crystal, symmetry, method, result, expt.
Zn2Te3O8, C2/c, "a photodiode's simulation (drift-diffusion, with HSE06's gap and AMSET on r2SCAN's bands)", bandwidth (BW) as a photodiode 0.88 GHz; bandwidth-efficiency product 0.88 GHz; saturation photocurrent density 147.3 A/cm²; quantum efficiency at a wavelength of 248 nm 100 %, -
KMgAs, P4/nmm, r2SCAN+rVV10, compression modulus 32 GPa, -
(11-1)-oriented LaSeS surface, P21/c, r2SCAN+rVV10, surface formation energy 0.80 J/m^2, -
trigonal platinum dibismuthide, P31m, rev-vdW-DF2, formation energy -0.20 eV atom⁻¹, -
ZrSiO4 (zirconium silicate), I41/amd, HSE, computed direct band gap 6.73 eV; bandgap calculated with spin–orbit coupling (SOC) 6.45 eV, band gap = 7.1 eV (estimate from synchrotron-excited luminescence spectra)
Zn3(AsO4)2 (zinc arsenate), P21/c, r2SCAN+rVV10, G 36 GPa; elastic modulus 96 GPa, -
CaSn2O3, Pnma, r²SCAN, calculated density 4.83 g/cm3; signed distance to the hull of all other phases (positive above) 98 meV per atom; cohesive energy Ec 4.84 eV atom⁻¹, -
ordered Mg0.5Hg0.5Te, I-42d, r²SCAN, V/N 34.6 Å3/atom, -
layered perovskite Ca3Ti2O7, -, r2SCAN+rVV10, V/N 11.8 Å3/atom, -
(012)-oriented Pd4InGe surface, Pnma, r²SCAN, surface formation energy 1.27 J/m^2, -
ordered Mg0.25Hg0.25Zn0.5S, I-4, r2SCANh, net magnetic moment μ 0.00 μB/atom, -
KGaTe, Imma, HSE, computed band-gap energy 0.00 eV, -
(100)-oriented Ba3Lu2O6 surface, I4/mmm, r²SCAN, surface formation energy 0.82 J/m^2, -
ordered CuGa0.5Al0.5Se2, I-4, "derived from AMSET without the carriers' screening of phonons (r2SCAN's bands fitted to HSE06's, with spin-orbit coupling), and from the phonons' Boltzmann equation (r2SCAN)", "ZT at optimal n-type doping (T = 300 K, calculated κL) 0.0216", -
Sc4Sb3Se, Cmmm, "the Boltzmann equation for a metal (r2SCAN, scaled by Ziman's formula, with PBEsol's spin-orbit correction)", phonon-limited electrical resistivity at 77 K from the Ziman formula 3.07 μΩ·cm, -
(10-13)-oriented ScZr2N3 surface, P-3m1, r²SCAN, surface formation energy 1.97 J/m^2, -